B3LYP run on Cu3TaSe4 in P-43m finished: optical dielectric constant = 5.37, wavenumber of the lowest optical phonon at the Γ point = 69 1/cm, frequency of the highest optical mode at the Γ point (LO–TO splitting included) = 279 1/cm
r2SCAN+U run on MgTiTeO6 in P312 finished: bulk modulus K = 210 GPa
r2SCAN+U run on rhombohedral MoWO3 (10-14) surface in #161 finished: specific surface energy = 1.68 J m-2
Boltzmann equation in r2SCAN run on orthorhombic BeGeN2 in #33, temperature: 300 finished: isotropic average of the lattice thermal conductivity at 300 K at the r2SCAN level = 67.7 W/m-K, κ_lat along the lowest-conductivity axis (T = 300 K, BTE, r²SCAN) = 65.75 W/m-K, κ_ph anisotropy ratio (max/min, 300 K, r2SCAN-BTE) = 1.05, mean relative phonon linewidth at 300 K (BTE, r2SCAN) = 0.20 %, wave-like tunneling fraction of the lattice thermal conductivity at 300 K from the Boltzmann transport equation with r2SCAN = 0.00 %
r2SCAN meta-GGA run on η′-Sn5Cu6 finished: bulk modulus K = 94 GPa [experiment: bulk modulus = 84.4 GPa (ultrasonic pulse-echo)]
HSE06 hybrid DFT run on monoclinic Ag3IO6 in #12 finished: theoretical E_g = 0.00 eV
r2SCAN meta-GGA run on rhombohedral Zr5Sc2B12N in #166 finished: magnetic moment = 0.00 Bohr magnetons per atom
r2SCAN meta-GGA run on trigonal Nb2CH in #156, spin-orbit: if heavy finished: lowest principal value of ρ_e-ph at 300 K from r2SCAN with any correction for spin-orbit interaction = 10.83 μΩ cm, resistivity along the most resistive direction divided by that along the least resistive (r²SCAN, any spin-orbit correction included) = 1.01, phonon-limited resistivity at 77 K from the Ziman formula (r2SCAN, including any spin-orbit correction) = 1.03 μΩ cm, r2SCAN phonon-limited temperature coefficient of resistivity α at 300 K with any correction for spin-orbit coupling = 0.431 % per K, electron Drude lifetime τ_D at T = 300 K from r2SCAN, with spin–orbit correction if any = 14.7 fs, bare plasma frequency from the r2SCAN functional, after any correction for spin-orbit effects = 5.53 eV